With r²SCAN+rVV10, we obtain for CO2Zr2 in P-3m1, no. 164 a magnetic moment per atom of 0.00 μ_B/atom.

Calculations on Ba3Tc2O7 in I4/mmm with HSE06 hybrid DFT yield a calculated electronic band gap of 2.84 eV.

Calculations on Li3Ni5Si2 in R-3m, no. 166 with r2SCAN meta-GGA yield a magnetic moment per atom of 0.14 μ_B/atom.

With r²SCANh, we obtain for InNbO6Sr2 in P21/c, no. 14 a mean atomic volume of 13.3 Å3/atom. When it is measured, the volume is 13.36 Å³/atom (diffraction).